Formula & Space group & Case & Functional & Remark & Result & lab value \\
\hline
In$_6$GaAlN$_8$ & #156 & +2.4% biaxial strain in (0001), no Poisson relaxation & GFN1-xTB (tight binding) & - & energy relative to the unstrained cell 10.34 meV/atom; mean in-plane stress, positive in tension 4.096 GPa & - \\
Cu$_2$SnTe$_3$ & #44 & - & HSE06 hybrid DFT & - & formation energy -0.25 eV/atom & Cu2SnTe3 (phase not stated): formation enthalpy -0.205 eV/atom (298 K, EMF) \\
PtZrSnSe$_6$ & #149 & - & PBEsol0 & - & computed band gap 1.77 eV & - \\
AgNi$_2$AsO$_6$ & #146 & in the ferromagnetic phase & MS-B86bl & - & magnetic moment 0.20 μB/atom & - \\
HfPd$_2$NiGe$_2$ & #115 & - & MS1 & doubtful: it includes the strain energy of another functional's geometry & formation energy -0.39 eV/atom & - \\
V$_4$Pd$_4$AgAu$_3$ & #5 & biaxially strained by -0.5% in the (001) plane & DFT (PBEsol) & doubtful & longest distance from V to its first shell of neighbours 2.796 Å; strain normal to the (001) plane 0.494 % & - \\
CrPd$_4$Au$_3$ & #139 & spin polarization neglected & WC & - & density of states within about 0.4 eV of the Fermi level 1.158 states/eV per atom & - \\
Ti3CoPt2Si3 & P3m1 & - & DFT (PBEsol) & - & density of states within about 0.2 eV of the Fermi level 0.541 states/eV per atom & - \\
Rh$_7$Ni$_2$ & #162 & - & r2SCAN meta-GGA & - & formation energy 0.04 eV/atom & - \\
RuFeCoGa & #111 & - & HSE03 & - & computed band gap 0.00 eV & - \\
Sr2CdZnO2Se2 & P3m1 & - & HSE06 hybrid DFT & - & density 5.124 g/cm³; mean distance to the nearest neighbour 2.261 Å; lattice constant a 4.067 Å; lattice constant c 12.28 Å; mean distance from the Se site to its 3 nearest neighbours 2.584 Å & - \\
wolframite-type MgWO4 & P2/c & +1% biaxial strain in the (001) plane & r2SCAN meta-GGA & - & volume 11.1 Å³/atom & unstrained MgWO4 (P2/c): volume 10.98 Å³/atom (diffraction) \\
changchengite (IrBiS) & - & uniaxially strained by -2.4% along [001] & r2SCAN+D3(BJ)+SOC & doubtful & hole mass (harmonic mean over directions) 0.383 m_e & - \\
BaMoF$_6$ & #148 & +2.25% shear deformation between [11-20] and [0001] & DFT (PBEsol) & - & mean distance to the nearest neighbour 2.029 Å; shortest distance from F to its first shell of neighbours 1.955 Å; longest distance from F to its first shell of neighbours 1.959 Å & - \\
GeBi$_6$Te$_{10}$ & #166 & -3.6% biaxial strain in (0001), no Poisson relaxation & HSE06+D3(BJ) & - & computed band gap 0.65 eV & - \\
CaCoS2O8 & C2/m & -0.5% uniaxial strain along [100] & BEEF-vdW & - & largest spin moment on one atom 2.664 μB & - \\